Crystal; Symmetry; Theory; Remark; Result; expt.
chalcopyrite MgSnAs2; I-42d; diffusion Monte Carlo on cohesion (with LDA's fixed nodes); -; E_coh (DMC) 3.10 eV per atom; -
CaCl2-type PtO2; -; hybrid DFT (HSE06); -; calculated VBM–CBM gap 2.0 eV; PtO2 (P-3m1): band gap 1.3 eV (film, optical)
TaTi4N4; No. 87; DFT (r2SCAN); with spin-orbit coupling; signed distance to the hull of all other phases (positive above) 42 meV/atom; -
TiP2S6(111) surface; No. 43; r²SCAN+rVV10; -; γ_surf 0.2 J/m2; -
Hg2MgSe3; No. 36; r²SCAN+U; -; "volumetric mass density 6.45 g/cm3; signed distance to the hull of all other phases (positive above) 18 meV/atom"; -
Ru2WMg(110) surface; No. 225; DFT (r2SCAN); -; electron work function 4.5 eV; -
Sr2SiS4; P21/m; DFT (r2SCAN); -; bulk modulus K 38 GPa; -
CaB2C6; P6/mmm; DFT (r2SCAN); -; calculated VBM–CBM gap 0.0 eV; -